HSE06@PBE run on HfO2 [Pca21], P substituting for O (3-fold site), 1 in 16 finished: theoretical largest eigenvalue gap in the neighborhood of the Fermi level = 2.046 eV, theoretical E_LUMO − E_HOMO = 1.697 eV, net magnetic moment of the simulation cell (spin only) = 1 μ_B, max. atomic spin moment ms = 0.268 μ_B; vs observed: undoped HfO2 (P21/c): band gap = 5.9 eV
hybrid DFT (HSE06) run on HfTiO4 (hafnium titanate) [P21212, #18] finished: theoretical largest eigenvalue gap in the neighborhood of the Fermi level = 4.301 eV, theoretical E_LUMO − E_HOMO = 4.301 eV; vs observed: HfTiO4 (orthorhombic, Pbcn): optical gap = 3.42 eV (film, as deposited, indirect allowed transition, XPS Hf:Ti 0.48:0.52, optical absorption)